Simulation summary

formula	space group	case	observed	method	remark	result
delafossite CuInO2	R-3m	[11-20], [1-100] shear strain component = +2.4%	-	DFT (PBEsol)	-	E(ε) − E(0) 1.229 meV atom⁻¹; τ 1.204 GPa
2H-SiC	-	[1-100], [0001] shear strain component = +3%	unstrained SiC (3-layer polytype, F-43m): highest zone-centre phonon 795 cm⁻¹ (Raman)	r2SCAN meta-GGA	without LO-TO splitting	maximum zone-center phonon frequency (no LO-TO splitting) 848 cm^-1
AgGaCl3Br	P1	-	-	HSE06 hybrid DFT	-	E_form -1.04 eV atom⁻¹
MoSi2C3	P3m1	-	-	HSE06 hybrid DFT	-	mean density of states in a window of roughly ±0.2 eV centred on E_F 0.163 states/eV per atom; VRH shear modulus G 142.3 GPa; Hill-averaged Young's modulus 355.1 GPa; elastic stiffness c11 465.9 GPa; elastic stiffness c12 137.7 GPa; elastic stiffness c13 100.8 GPa
stannite Cu2ZnGeS4	I-42m	-0.5% biaxial strain in the (001) plane	unstrained Cu2ZnGeS4 (stannite, I-42m): band gap 2.25 eV (300 K, direct)	GLLB-SC	-	calculated lowest direct bandgap 1.614 eV
K2NaBi	P63/mmc	-2% biaxial strain in the (0001) plane	-	DFT (PBEsol)	-	E(ε) − E(0) 3.549 meV atom⁻¹; avg. in-plane stress (+ = tension) -0.759 GPa
CaMg2N2	P-3m1	-2.25% uniaxial strain along [0001], other dimensions held	unstrained CaMg2N2 (P-3m1): band gap 3.25 eV (powder, optical reflectance)	DFT (PBEsol)	-	calculated lowest direct bandgap 2.269 eV
Sr2Au2PAs	P-6m2	-	-	DFT (PBEsol)	-	B_0 68 GPa
ordered Sc0.5In0.5N	C2/m	-	-	DFT (PBEsol)	-	ε(0) 47.0
ZrAgAl	P-6m2	-	-	PET-OMAD-S (machine-learned potential)	-	lowest zone-center optical phonon frequency (negative if imaginary) 99.69 cm^-1
Tl2BaPtO4	I-4m2	-	-	HSE06 hybrid DFT	-	cell volume per atom 17.9 Å3/atom
cubic perovskite CsMgCl3	Pm-3m	-	-	r2SCAN+D3(BJ)-ATM	-	ε(0) 7.8
AgAu2TeSe3Br	Cm	-	-	TPSSh	-	calculated bandgap 1.43 eV
rutile SnO2	P42/mnm	+3.6% biaxial strain in the (110) plane, other dimensions held	unstrained SnO2 (tetragonal, P42/mnm): band gap 3.6 eV	HSE06 hybrid DFT	-	calculated bandgap 1.97 eV
RaMgAsH	P3m1	-	-	r2SCAN meta-GGA	-	E_form -0.92 eV atom⁻¹
CrIn4	Im-3m	-	-	HSE06 hybrid DFT	-	cell volume per atom 23.4 Å3/atom